BiGeTe3 (P-31m)
functional: r2SCAN+rVV10
electrons' distance to the next band at their edge: 0.68 eV
holes' least distance to the next band, among the states near their edge: 0.56 eV
hole mass in the lightest direction: 0.29 mₑ
hole mass in the heaviest direction: 0.75 mₑ
distance from the holes' edge to the other spin's: 0.00 eV
holes' distance to the next band at their edge: 0.72 eV

Sc6Cu2Ga (Immm)
functional: DFT (r2SCAN)
bulk modulus: 75 GPa

orthorhombic NbPt2(015) surface (Immm, #71)
functional: DFT (r2SCAN)
surface energy: 2.4 J/m2

orthorhombic CaLu2O4(100) surface (Pnma, #62)
functional: DFT (r2SCAN)
surface energy: 1.2 J/m2

orthorhombic HgCdAsI (Pmma, #51)
functional: r2SCAN+rVV10
density: 6.48 g/cm³
energy above competing phases: 17 meV/atom
cohesive energy: 1.95 eV/atom

monoclinic Mn2Sb3O6Br (P2/c, #13)
functional: r2SCAN+U+rVV10
density: 5.30 g/cm³
energy above competing phases: -9 meV/atom

tetragonal LaPdSb2 (P4/nmm, #129)
functional: DFT (r2SCAN)
calculated band gap: 0.0 eV

NiPt2Zn (Cmmm)
functional: DFT (r2SCAN)
formation energy: -0.4 eV/atom

orthorhombic SrAg2GeS4 (I222, #23)
functional: DFT (r2SCAN)
density: 4.63 g/cm³
energy above competing phases: -23 meV/atom
cohesive energy: 3.79 eV/atom
observed: SrAg2GeS4 (tetragonal, I-42m): density = 4.688 g/cm³ (calculated from X-ray cell)

tetragonal Cu8TlAl27As18Se18(001) surface (P-4m2, #115)
functional: DFT (r2SCAN)
surface energy: 0.5 J/m2

Ac3P2S (Immm), (105) surface
functional: DFT (r2SCAN)
work function: 2.3 eV

Hf5Rh3 (P4/mmm), (110) surface
functional: the study of adsorption in HSE06 (starting from r2SCAN's structures)
adsorption energy of H by HSE06: -0.971 eV

orthorhombic ordered Hf0.0625Zr1.9375Ga (Fmm2, #42)
functional: DFT (r2SCAN)
volume: 20 Å³/atom

orthorhombic Zr4AlN2 (Cmcm, #63)
functional: r2SCAN+rVV10
density: 6.33 g/cm³
energy above competing phases: 54 meV/atom
cohesive energy: 6.65 eV/atom
states at Fermi level: 0.37 per eV per atom

orthorhombic Ti3Ta2B6(131) surface (Cmmm, #65)
functional: DFT (r2SCAN)
work function: 4.3 eV

tetragonal Gd2ZnBi4 (P-4m2, #115)
functional: r2SCAN+rVV10
remark: with most of the surface rearranged
elongation of the equilibrium shape: 1.07
flatness of the equilibrium shape: 1
mean surface energy of the equilibrium shape: 0.793 J/m²
formation energy of a 5 nm particle: -0.425 eV per atom
sphericity of the equilibrium shape: 0.95

K2ZnO2 (Ibam)
functional: r2SCAN+rVV10
volume: 16 Å³/atom

orthorhombic MgCd2S3 (Cmc21, #36)
functional: the study of doping limits (r2SCAN+rVV10, against HSE06's band edges)
p-type doping limit above the valence-band top: 0.13 eV
n-type doping limit below the conduction-band bottom: -0.43 eV

Sc2TiO5 (Cmcm)
functional: DFT (r2SCAN)
calculated band gap: 3.6 eV

B1 cadmium sulphide, Al interstitial defect (Al_i)
functional: DFT (r2SCAN)
remark: may include the filling of a band
binding energy of one added Al atom: -1.15 eV
voltage for one added Al atom: -0.38 V

cubic Fe2MnSi (Fm-3m, #225)
functional: DFT (r2SCAN)
energy of the cheapest swap of two unlike atoms: -0.07 eV

hexagonal Zr2AlN (P63/mmc, #194), Si interstitial defect (Si_i)
functional: DFT (r2SCAN)
binding energy of one added Si atom: 0.73 eV
volume that one added Si atom takes up: 4.8 Å³
change of the cell's net moment with one Si atom added: 0.00 μB

skippenite (Bi2TeSe2) (R-3m, #166)
functional: hybrid DFT (HSE06)
calculated least direct gap: 1.05 eV
observed: Bi2TeSe2 (alloy, R-3m): band gap = 0.25 eV (ARPES at 10-80 K)

cuspidine-type Gd4Ga2O9
functional: hybrid DFT (HSE06)
remark: the magnetic order is undecided
largest atomic moment: 6.87 μB
magnetisation: 0.00 T
lead of parallel spins over the best other order: -2 meV per magnetic atom